First-principles data

revTPSS gives D022 Ni3V (at 16 GPa) a near-Fermi-level density of states (DOS, window half-width ≈ 0.2 eV) of 0.629 states/eV per atom and an average electron speed at the Fermi level of 2.858 10⁵ m/s. DFT (LDA) gives tungsten silicide (Fm-3m) a near-Fermi-level density of states (DOS, window half-width ≈ 0.2 eV) of 0.781 states/eV per atom. B3LYP predicts that Al5AsP4 (R3m) has a calculated minimum vertical band gap of 3.575 eV. PBE+D3(BJ) predicts that Al2In (I4/mmm) has a near-Fermi-level density of states (DOS, window half-width ≈ 0.2 eV) of 0.415 states/eV per atom and an average electron speed at the Fermi level of 12.16 10⁵ m/s. DFT (r2SCAN) predicts that vacancy-ordered double perovskite caesium hexachloroplumbate(IV) has a ρ of 3.886 g/cm^3, an average distance from each atom to its closest neighbor of 2.810 angstrom, a cell length a of 10.54 angstrom and an avg. NN distance at the Pb site (6 neighbors) of 2.548 angstrom. Experimentally, it has a = 10.44 Å (K2PtCl6 type (J1_1)). hybrid DFT (HSE06) predicts that I5Pb2Rb (I4/mcm) has a calculated E_gap of 2.67 eV. PET-OMat-S (machine-learned potential) gives NbMoNi6 (P-6m2) (at 2.5 GPa) a volume per atom of 11.9 A^3/atom. DFT (LDA) gives FeNi5Pt2 (P4/mmm) (+1.5% biaxial strain in the (001) plane, other dimensions held) a net magnetization of 0.81 Bohr magnetons per atom. revPBE gives antiperovskite AlCGd3 (+1% biaxial strain in the (001) plane) a net magnetization of 4.27 Bohr magnetons per atom. DFT (r2SCAN) gives HfZrO4 (Cmmm) a ΔE relative to I41/a of 12.10 meV per atom. PET-OMat-S (machine-learned potential) predicts that trigonal trimagnesium diantimonide (+1% biaxial strain in the (11-20) plane) has a volume per atom of 26.8 A^3/atom. As measured, unstrained Mg3Sb2 (P-3m1) has a volume of 26.18 Å³/atom (diffraction). PBE+D3(BJ) predicts that Ca2GaLi (Fm-3m) has an elastic stiffness c44 of 32.38 GPa, a Hill-averaged Poisson ratio of 0.193, a longitudinal sound velocity vl (polycrystalline) of 4.937 km s⁻¹, a transverse acoustic velocity vT in polycrystalline form of 3.047 km s⁻¹ and a Debye temperature ΘD from the average sound velocity of 341.6 K.